Simulation summary

1. Ca2CuRh3O8 (Cm): r²SCAN rms displacement at 298 K (Rh, a) 0.062 Å, rms displacement at 298 K (Rh, b) 0.061 Å, rms displacement at 298 K (Rh, c) 0.069 Å, rms displacement at 298 K (O, a) 0.081 Å, rms displacement at 298 K (O, b) 0.079 Å, rms displacement at 298 K (O, c) 0.084 Å
2. IrAgIn4 intermetallic (I4/mcm), Mössbauer signal from 193Ir nuclei: r²SCAN quadrupole splitting (Ir) 0.46 mm/s, field gradient Vzz (Ir) 2.99 ×10²¹ V/m², field gradient's asymmetry (Ir) 0.00
3. Ba2MgBiSb (barium magnesium bismuth antimonide) (Cmc21), Bi-site vacancy: DD-RSH-CAM transition level above valence band (+1/0) 1.04 eV, transition level below conduction band (+1/0) 0.21 eV
4. BiMnIn2S6 (bismuth manganese indium sulfide) (P21/m): r²SCAN+rVV10 mean phonon frequency 188 cm-1, Debye temperature of the mean phonon frequency 360 K, widest phonon gap 24 cm-1, zero point energy 34.9 meV/atom, isochoric specific heat at 298 K 0.335 J/(g K)
5. AuIrSe2 (gold iridium selenide) (R-3m): r²SCAN quadrupole coupling size (Ir) 277 MHz, highest NQR line (Ir) 139 MHz
6. NiAs-type SnPt (P63/mmc): PBE0 energy of formation -0.69 eV/atom; vs lab value: formation enthalpy = -0.607 eV/atom (NiAs type, 298 K)
7. Ti6Mn5Ir intermetallic (Immm): r²SCAN magnon bandwidth 463 meV
8. La5O2NS4 (C2/m), F on O's site, site 4i at 0.5 0 0.09, in the growth that favours it most: r²SCAN with HSE06 band edges (remark: further charges may be stable) formation energy with Fermi level at valence band top (charge 0) 0.27 eV
9. Sc2MoCr intermetallic (P4mm): r²SCAN mean spins by Hirshfeld partitioning (Cr) 1.50 μB
10. YBiCr2O6 (R3): r²SCAN + spin-orbit coupling magnetic anisotropy constant 0.13 MJ/m³, magnetic anisotropy energy 0.046 meV per magnetic atom
11. Ta2IrGa3 intermetallic (P63/mmc), Mössbauer signal from 193Ir nuclei: r²SCAN quadrupole splitting (Ir) 0.39 mm/s, field gradient Vzz (Ir) 2.51 ×10²¹ V/m², field gradient's asymmetry (Ir) 0.00
12. KTlO2 (potassium thallium oxide) (R-3m), Ba replacing K, in the growth limit that most favours this defect: r²SCAN with HSE06 band edges (remark: further charges may be stable) formation energy with Fermi level in mid gap -0.60 eV
13. AlTa3(PO4)6 (R3), at 300 K: r²SCAN lattice thermal conductivity within one 100 nm grain (a) 1.5 W/(m K), lattice thermal conductivity within one 100 nm grain (b) 1.5 W/(m K), lattice thermal conductivity within one 100 nm grain (c) 1.2 W/(m K)
14. Eu3AuO6 (europium gold oxide) (P-1): r²SCAN field gradient Vzz (Au) 15.7 ×10²¹ V/m², field gradient's asymmetry (Au) 0.31, quadrupole coupling size (Au) 208 MHz, highest NQR line (Au) 106 MHz
15. film of BaMg2Bi2 (0001) [P-3m1] on Mg2V2O7 (001) [P-1]: r²SCAN+rVV10 with HSE06 band edges (remark: this method missed its lab check) valence offset (film less substrate) 4.23 eV, conduction offset (film less substrate) 0.50 eV
16. Co2La2O3Se2 (I4/mmm): HSE calculated band gap 3.32 eV; vs lab value: optical gap = 1.4 eV (powder, absorption onset)